CaMnSiO4(OH) (P212121): calculated and measured properties

Volume: calculated: r2SCAN+U 10.26 Å³/atom | experiment: 10.21 Å³/atom (300 K, diffraction); 10.16 Å³/atom (100 K, diffraction)
Density: calculated: r2SCAN+U 3.67 g/cm³ | experiment: 3.64 g/cm³ (mozartite); 3.68 g/cm³ (mozartite, calculated from unit cell, X-ray density); 3.63 g/cm³ (mozartite, measured specific gravity)